Computed values

Q: What does PBEsol give for ZrGa2-type TiAl2?
A: The unit-cell parameter a is 3.901 Å, the b is 12.05 Å, the c lattice constant is 3.972 Å, the density is 3.621 g cm⁻³ and the mean nearest-neighbour distance is 2.710 Å.
As measured, it has a = 3.959, b = 12.094 Å (diffraction, on the paper's own axes). As measured, TiAl2 (I41/amd) has a density of 3.512 g/cm³ (X-ray density).